CaLaY2Te4 (P2/m) (+1.6% uniaxial strain along [001]) was studied in r2SCAN meta-GGA, where its volume per atom equals 31.3 A^3/atom.

SrMgCdSi2 (No. 131) was studied in TM, where its volume per atom equals 21.8 A^3/atom.

Within PET-OMat-S (machine-learned potential), Rb2TlLuCl6 (P4/mmm) is found to have a volume per atom of 36.7 A^3/atom.

Co7Ni5 (No. 25) (+3% uniaxial deformation along [001]) was studied in EAM (force field), where its volume per atom equals 11.1 A^3/atom.

SnHg4S5 (No. 156) was studied in r2SCAN meta-GGA, where its volume per atom equals 27.5 A^3/atom.

Co4FePtNi12 (No. 2) (-2% uniaxial deformation along [100]) was studied in MACE-MPA-0 (machine-learned potential), where its volume per atom equals 11.2 A^3/atom.

C16H20S2 (No. 2) was studied in r²SCAN+D3(BJ), where its volume per atom equals 9.1 A^3/atom.

In3S4 (No. 12) was studied in PET-OMat-S (machine-learned potential), where its volume per atom equals 23.9 A^3/atom. When In3S4 (Fd-3m) is measured, the volume is 22.02 Å³/atom (diffraction).